First-principles data

hybrid DFT (HSE06) gives rhombohedral Hf₃Nb₃Au₂ (R32, #155) a longitudinal sound speed in the polycrystalline material of 4.551 km s⁻¹, a polycrystalline transverse sound velocity of 2.513 km s⁻¹ and a Debye temperature from elastic constants of 313.2 K. PET-OMat-S (machine-learned potential) predicts that cubic HfMo₃N₄ (Pm3̄m, #221) has a longitudinal sound speed in the polycrystalline material of 6.782 km s⁻¹, a polycrystalline transverse sound velocity of 3.288 km s⁻¹ and a Debye temperature from elastic constants of 501.6 K. DFT-PBEsol gives orthorhombic TaNbTiN₃ (Amm2, #38) a longitudinal sound speed in the polycrystalline material of 7.825 km s⁻¹, a polycrystalline transverse sound velocity of 4.641 km s⁻¹ and a Debye temperature from elastic constants of 703.7 K. Experiment gives TaNbTiN3 (alloy, Fm-3m) a Debye temperature of 673 K (calorimetric, T^3 term of low-temperature heat capacity). PET-MAD-S 1.6 (machine-learned potential) predicts that cubic Sr₃PBr₃ (Pm3̄m, #221) has a longitudinal sound speed in the polycrystalline material of 3.999 km s⁻¹, a polycrystalline transverse sound velocity of 2.335 km s⁻¹ and a Debye temperature from elastic constants of 237.9 K. PET-MAD-S 1.6 (machine-learned potential) gives cubic MgZnIn₂F₆ (Fm3̄m, #225) a longitudinal sound speed in the polycrystalline material of 4.855 km s⁻¹, a polycrystalline transverse sound velocity of 2.504 km s⁻¹ and a Debye temperature from elastic constants of 348.4 K. DFT (r2SCAN) predicts that Pd2SO (Fmmm) has a longitudinal sound speed in the polycrystalline material of 4.878 km s⁻¹, a polycrystalline transverse sound velocity of 1.877 km s⁻¹ and a Debye temperature from elastic constants of 254.4 K. DFT-PBEsol gives orthorhombic ordered In₀.₂Ga₀.₈P (Imm2, #44) a longitudinal sound speed in the polycrystalline material of 5.769 km s⁻¹, a polycrystalline transverse sound velocity of 3.319 km s⁻¹ and a Debye temperature from elastic constants of 397.2 K. PET-OMat-S (machine-learned potential) predicts that cubic MgZrPdGa (F4̄3m, #216) has a longitudinal sound speed in the polycrystalline material of 4.732 km s⁻¹, a polycrystalline transverse sound velocity of 2.358 km s⁻¹ and a Debye temperature from elastic constants of 300.8 K.